Simulation summary

When unstrained Ca2SnO4 (Pbam) is measured, the band gap is 5.05 eV. HSE06 gives Ca2SnO4 (space group Pbam) (+3% biaxial strain in the (100) plane, other dimensions held) a calculated smallest direct gap of 4.190 eV and a mean in-plane stress, positive in tension of 8.297 GPa.

When unstrained WCo3 (P63/mmc) is measured, the volume is 11.69 Å³/atom (diffraction). PET-OMat-S (machine-learned potential) predicts that chi-WCo3 (under biaxial strain of +0.8% in the (10-10) plane) has a volume of 11.6 Å³/atom.